First-principles data

We ran Tersoff (force field) on 2H-SiC (P63mc, #186) (+1.6% biaxial strain in the (10-10) plane, other dimensions held) and found that its energy relative to the unstrained cell is 9.273 meV/atom and its mean in-plane stress, positive in tension is 9.160 GPa. We ran r2SCAN on LaBi2O4Cl (P4/mmm, #123) (+1.5% shear strain between [110] and [001]) and found that its mean electron effective mass is 0.30 m_e. When andalusite (Al2SiO5) (-2.25% biaxial strain in the (001) plane) is calculated with PBE, the hole mass (harmonic mean over directions) is 3.268 m_e and the mean in-plane stress, positive in tension is -6.327 GPa. When a sheet of zirconium platinum sulfide (ZrPtS4) is calculated with PET-OMat-S (machine-learned potential), the lowest optical phonon at the zone centre (negative if imaginary) is -98.44 cm⁻¹. When ZrNb3O8 (Cmmm) is calculated with PBE, the lowest optical phonon at the zone centre (negative if imaginary) is -66.81 cm⁻¹. When ordered Mg0.5Zn0.5O (P-4m2, #115) (+2.4% biaxial strain in the (001) plane) is calculated with PBE, the computed smallest direct gap is 1.906 eV. As measured, Mg0.5Zn0.5O (alloy, P63mc) has a band gap of 4.5 eV (film). When wurtzite CdSe (P63mc, #186) (-1% uniaxial strain along [0001]) is calculated with PBEsol0, the computed smallest direct gap is 1.960 eV. Experimentally, unstrained CdSe (α, P63mc) has a band gap of 1.74 eV (298 K). We ran PBEsol on Ga3Al3P5As (P3m1, #156) and found that its mean electron effective mass is 0.37 m_e. When ruthenium cobalt nickel silicide (RuCoNi2Si8) (R-3m, #166) is calculated with MACE-MPA-0 (machine-learned potential), the elastic constant C44 is 44.97 GPa, the Poisson's ratio (Hill average) is 0.392, the longitudinal speed of sound in a polycrystal is 6.596 km/s, the transverse speed of sound in a polycrystal is 2.779 km/s and the elastic Debye temperature is 390.8 K. When SnS (Imm2) (-2.4% biaxial strain in the (010) plane) is calculated with rev-vdW-DF2, the computed band gap is 0.00 eV. Experimentally, unstrained SnS (orthorhombic) has a band gap of 1.09 eV (indirect, bulk). We ran PBE on ordered Mg0.6Cd0.4O (Immm, #71) (on the lattice of Mg3Zn2O5) and found that its mean distance to the nearest neighbour is 2.067 Å and its mean distance from the Cd site to its 6 nearest neighbours is 2.249 Å. We ran EAM (force field) on FePtPdNi intermetallic (P2/m, #10) and found that its bulk modulus is 195 GPa. When lithium bismuth oxide (LiBiO3) (R-3c, #167) (on the lattice of LiNbO3) is calculated with MACE-MPA-0 (machine-learned potential) (remark: without LO-TO splitting), the highest zone-center phonon frequency is 719 cm-1. We ran WC on Fe3Ge (Pm-3m) and found that its computed band gap is 0.00 eV. We ran PBE on Co6ZrSiGe5 (P-6m2, #187) (remark: doubtful: it includes the strain energy of another functional's geometry) and found that its formation energy is -0.36 eV/atom. We ran MS2 on a sheet of niobium telluride (NbTe2) and found that its density of states within about 0.2 eV of the Fermi level is 0.717 states/eV per atom.